Within DFT-r2SCAN, BaAl$_2$ in Fd$\bar{3}$m, cubic is found to have a lowest optical phonon at the zone centre (negative if imaginary) of 98.90 cm⁻¹.

In$_3$Ga$_3$N$_4$As$_2$ in Cm, monoclinic was studied in PET-OMat-S (machine-learned potential), where its lowest optical phonon at the zone centre (negative if imaginary) equals 36.61 cm⁻¹.

Within DFT-r2SCAN, InScO$_3$ in R$\bar{3}$c, rhombohedral is found to have a lowest optical phonon at the zone centre (negative if imaginary) of -159.0 cm⁻¹.

CoNiCuAl$_3$ in P3m1, trigonal was studied in EAM (force field), where its lowest optical phonon at the zone centre (negative if imaginary) equals 91.38 cm⁻¹.

Li2TaSbO6 in R-3 was studied in SevenNet-0 (machine-learned potential), where its lowest optical phonon at the zone centre (negative if imaginary) equals 133.7 cm⁻¹.

PbSnSSe in P4/mmm, tetragonal was studied in PET-OMat-S (machine-learned potential), where its lowest optical phonon at the zone centre (negative if imaginary) equals -113.0 cm⁻¹.

MnFe$_2$Co$_2$Ni$_7$ in Pmmm, orthorhombic was studied in MEAM (force field), where its lowest optical phonon at the zone centre (negative if imaginary) equals 101.1 cm⁻¹.

Within DFT-PBEsol, NiAs-type ScTe in P63/mmc is found to have a lowest optical phonon at the zone centre (negative if imaginary) of 120.0 cm⁻¹.

Within PET-OMat-S (machine-learned potential), Sr$_2$FeNiO$_6$ in Fm$\bar{3}$m, cubic is found to have a lowest optical phonon at the zone centre (negative if imaginary) of 47.37 cm⁻¹.

Within DFT-r2SCAN, Li$_3$Pb in Fm$\bar{3}$m, cubic is found to have a lowest optical phonon at the zone centre (negative if imaginary) of 193.9 cm⁻¹.

Within DFT-PBEsol, WP in P$\bar{6}$m2, hexagonal is found to have a lowest optical phonon at the zone centre (negative if imaginary) of 402.7 cm⁻¹.

Within PET-OMat-S (machine-learned potential), Mg$_5$HgS$_6$ in P3m1, trigonal is found to have a lowest optical phonon at the zone centre (negative if imaginary) of 29.41 cm⁻¹.

Within PET-OMAD-S (machine-learned potential), ZnCd2 in I4/mcm is found to have a lowest optical phonon at the zone centre (negative if imaginary) of 48.96 cm⁻¹.

Within GFN1-xTB (tight binding), TaNb$_3$S$_8$ in R3m, rhombohedral is found to have a lowest optical phonon at the zone centre (negative if imaginary) of 41.49 cm⁻¹.

Within SevenNet-l3i5+D3(BJ) (machine-learned potential), tetradymite-type Sb$_2$SeTe$_2$ ((0001) biaxial strain, ε = -1%) is found to have a lowest optical phonon at the zone centre (negative if imaginary) of 42.47 cm⁻¹.

Within DFT-PBEsol, Ni3Au in Pm-3m is found to have a lowest optical phonon at the zone centre (negative if imaginary) of 142.8 cm⁻¹.

Within DFT-r2SCAN, AgGaTe$_2$ in I$\bar{4}$2d, tetragonal is found to have a lowest optical phonon at the zone centre (negative if imaginary) of 32.71 cm⁻¹.

Within DFT (LDA), hexagonal diamond Si in P6$_3$/mmc, hexagonal (uniaxial strain ∥ [0001]: +1.6%) is found to have a lowest optical phonon at the zone centre (negative if imaginary) of 101.9 cm⁻¹.

Within rev-vdW-DF2, 2H-PbI$_2$ (under biaxial strain of +3% in the (0001) plane, other dimensions fixed) is found to have a lowest optical phonon at the zone centre (negative if imaginary) of 52.83 cm⁻¹.

LiBaF$_3$ in Pm$\bar{3}$m, cubic ([110]–[001] shear strain: +4.5%) was studied in DFT-PBEsol, where its lowest optical phonon at the zone centre (negative if imaginary) equals 110.4 cm⁻¹, its mean electronic relative permittivity equals 2.683 and its long-wavelength refractive index (mean over directions) equals 1.638. As measured, unstrained LiBaF3 (Pm-3m) has a refractive index of 1.544 (powder, at 589 nm, grain immersion).

Within MACE-MPA-0+D3(BJ) (machine-learned potential), Sc$_4$GaN$_5$ in R$\bar{3}$m, rhombohedral is found to have a lowest optical phonon at the zone centre (negative if imaginary) of 101.6 cm⁻¹.

AuZn$_3$SbO$_6$ in R$\bar{3}$c, rhombohedral was studied in SevenNet-l3i5 (machine-learned potential), where its lowest optical phonon at the zone centre (negative if imaginary) equals -93.52 cm⁻¹.

Within DFT-PBEsol, Mg3CdO4 in Pm-3m (+1% biaxial strain in the (001) plane) is found to have a lowest optical phonon at the zone centre (negative if imaginary) of 135.2 cm⁻¹, a mean electronic relative permittivity of 3.981, a long-wavelength refractive index (mean over directions) of 1.995 and a birefringence (extraordinary less ordinary index) of -0.008.

Within MACE-MPA-0 (machine-learned potential), MgZnO$_2$ in P3m1, trigonal ((0001) biaxial strain, ε = +1%) is found to have a lowest optical phonon at the zone centre (negative if imaginary) of 129.9 cm⁻¹.

Pb2LuNbO6 in Fm-3m was studied in MACE-MPA-0 (machine-learned potential), where its lowest optical phonon at the zone centre (negative if imaginary) equals -176.2 cm⁻¹.

Within PET-MAD-S 1.6 (machine-learned potential), Ga$_8$P$_3$As$_2$Sb$_3$ in P3m1, trigonal is found to have a lowest optical phonon at the zone centre (negative if imaginary) of 27.75 cm⁻¹.

Within DFT-PBEsol, Sr4As2O in I4/mmm (+1.5% uniaxial strain along [110]) is found to have a lowest optical phonon at the zone centre (negative if imaginary) of 45.11 cm⁻¹.

alpha-PbF2 in Pnma (+0.5% biaxial strain in the (010) plane) was studied in DFT-PBEsol, where its lowest optical phonon at the zone centre (negative if imaginary) equals 23.18 cm⁻¹, its mean electronic relative permittivity equals 3.688 and its long-wavelength refractive index (mean over directions) equals 1.920. Experiment gives unstrained PbF2 (fluorite, Fm-3m) an electronic permittivity of 2.9 (approximate value). Experiment gives unstrained PbF2 (orthorhombic, Pnma) a refractive index of 1.83 (powder, average index).

ReCoPb₂O₆ in I4/m, tetragonal was studied in SevenNet-0 (machine-learned potential), where its lowest optical phonon at the zone centre (negative if imaginary) equals -82.02 cm⁻¹.

Within PET-OMAD-S+D3(BJ) (machine-learned potential), GeSbSe in Pnna, orthorhombic is found to have a lowest optical phonon at the zone centre (negative if imaginary) of 21.10 cm⁻¹.

Within PET-OMat-S (machine-learned potential), SnGeO4 in Cmmm (-1.2% uniaxial strain along [010]) is found to have a lowest optical phonon at the zone centre (negative if imaginary) of 99.09 cm⁻¹.

Within SevenNet-0 (machine-learned potential), La$_2$GaAlO$_6$ in C2/m, monoclinic is found to have a lowest optical phonon at the zone centre (negative if imaginary) of 46.81 cm⁻¹.